Computed values

crystal & symmetry & case & measured & theory & remark & result \\
\hline
rhombohedral SrRhF6 & R-3 & on the lattice of CaRhF6 & - & DFT-HSE06 & doubtful: it relaxed to a cell whose proportions differ from the given one's by over 8% & highest spin magnetic moment among all atomic sites 0.688 μB \\
tetragonal EuSb2O4I & P4/mmm & - & - & LDA+U & - & highest spin magnetic moment among all atomic sites 5.953 μB \\
rhombohedral CaLa2VO6 & R-3 & - & - & PBEsol+U & - & highest spin magnetic moment among all atomic sites 0.946 μB \\
orthorhombic FeCo2In2Ga2 & Fmmm & - & - & DFT (LDA) & - & highest spin magnetic moment among all atomic sites 0.000 μB \\
monoclinic Mn3BiI3 & Pm & - & - & HSE12s & not the ground state; doubtful: it relaxed to a cell whose proportions differ from the given one's by over 8% & highest spin magnetic moment among all atomic sites 4.787 μB \\
KCoO2 & P4/nmm & - & - & DFT (LDA) & not the ground state & highest spin magnetic moment among all atomic sites 2.831 μB \\
MnHfF6 & Fm-3m & - & - & MGGAC & - & highest spin magnetic moment among all atomic sites 4.676 μB \\
rhombohedral Na3CrH6 & R-3 & - & - & AK13 & - & highest spin magnetic moment among all atomic sites 3.048 μB \\
rhombohedral YCrF6 & R-3 & - & - & PBEsol+U & - & highest spin magnetic moment among all atomic sites 2.878 μB \\
tetragonal EuLiSF & P4/nmm & - & - & PBEsol+SOC & - & highest spin magnetic moment among all atomic sites 6.603 μB; maximum on-site orbital magnetic moment (absolute value) 0.101 μB \\
ilmenite-type MnNiO3 & R-3 & -3% biaxial strain in the (0001) plane & unstrained MnNiO3 (R-3): ordered moment = 2.2 μB (for Mn, neutron diffraction) & r²SCAN+SOC & - & highest spin magnetic moment among all atomic sites 2.676 μB; maximum on-site orbital magnetic moment (absolute value) 0.072 μB \\
rhombohedral TiVO3 & R3c & - & - & optB88-vdW & not the ground state & highest spin magnetic moment among all atomic sites 2.041 μB \\
VS & Cm & on the lattice of NbS & - & HSE12s & - & highest spin magnetic moment among all atomic sites 2.336 μB \\
monoclinic Ca3VO4 & P2/c & - & - & WC & - & highest spin magnetic moment among all atomic sites 2.387 μB \\
orthorhombic Ca2MnO3 & Immm & - & - & DFT-r2SCAN & - & highest spin magnetic moment among all atomic sites 4.406 μB \\
cubic TiIn6 & Fm-3m & on the lattice of ZrIn6 & - & DFT-PBEsol & doubtful & highest spin magnetic moment among all atomic sites 0.000 μB \\
MnGaGe & Fmmm & - & MnGaGe (Cu2Sb type, P4/nmm): ordered moment = 1.66 μB (for Mn, M(I) site) & vdW-DF-cx & doubtful: the result may owe much to the strain of another method's geometry & highest spin magnetic moment among all atomic sites 2.238 μB \\
CuSnF6 & P-1 & -3% uniaxial strain along [010] & - & PBEsol+SOC & - & highest spin magnetic moment among all atomic sites 0.744 μB; maximum on-site orbital magnetic moment (absolute value) 0.108 μB \\
cubic Sr2YFeO6 & Fm-3m & - & - & LAK & not the ground state & highest spin magnetic moment among all atomic sites 2.748 μB \\
cubic Sr2RuInO6 & Fm-3m & on the lattice of Sr2RuAlO6 & - & DFT-HSE06 & - & highest spin magnetic moment among all atomic sites 1.745 μB \\
hexagonal erbium dialuminide & P6/mmm & - & ErAl2 (Fd-3m): ordered moment = 8.3 μB (for Er, neutron powder diffraction) & DFT-HSE06 & - & highest spin magnetic moment among all atomic sites 3.034 μB \\
tetragonal K2MnCl4Br2 & I4/mmm & +2.4% biaxial strain in the (001) plane & - & DFT-HSE06 & - & highest spin magnetic moment among all atomic sites 3.328 μB; E_strain 1.825 meV per atom; half-trace of the in-plane stress tensor (compression negative) 0.391 GPa \\
tetragonal VTl2F4 & I4/mmm & +0.8% biaxial strain in the (001) plane & - & DFT-HSE06 & - & highest spin magnetic moment among all atomic sites 2.425 μB; E_strain 0.671 meV per atom; half-trace of the in-plane stress tensor (compression negative) 0.740 GPa \\
orthorhombic RuNO2F6 & Cmmm & at 4.5 GPa & - & r²SCAN+D3(BJ) & - & highest spin magnetic moment among all atomic sites 1.805 μB \\
hexagonal gadolinium oxide & - & -2.4% biaxial strain in the (10-10) plane & - & DFT-PBEsol & - & highest spin magnetic moment among all atomic sites 6.838 μB; E_strain 7.262 meV per atom; half-trace of the in-plane stress tensor (compression negative) -3.532 GPa \\
hexagonal thallium cobalt trichloride & P63/mmc & - & - & LDA+U & - & highest spin magnetic moment among all atomic sites 2.544 μB \\
orthorhombic YMoO3 & Pnma & - & - & DFT-r2SCAN & not the ground state & highest spin magnetic moment among all atomic sites 1.911 μB \\
rhombohedral Hg2Mn3S2Te3 & R3m & on the lattice of Hg2Zn3S2Te3 & - & DFT-HSE06 & - & highest spin magnetic moment among all atomic sites 4.569 μB \\
tetragonal Rb2MnI4 & I4/mmm & -0.75% biaxial strain in the (001) plane & - & r²SCAN+rVV10 & - & highest spin magnetic moment among all atomic sites 4.582 μB \\
Na3CrMo2O6 & C2/m & - & - & DFT-r2SCAN & not the ground state & highest spin magnetic moment among all atomic sites 2.460 μB \\
orthorhombic CaZnVO4 & Imma & - & - & HISS & - & highest spin magnetic moment among all atomic sites 0.797 μB \\
monoclinic V3GaO8 & Cm & -2.4% uniaxial strain along [010] & - & DFT-HSE06 & - & highest spin magnetic moment among all atomic sites 0.782 μB; E_strain 5.381 meV per atom; axial stress under uniaxial loading (tensile positive) -6.020 GPa \\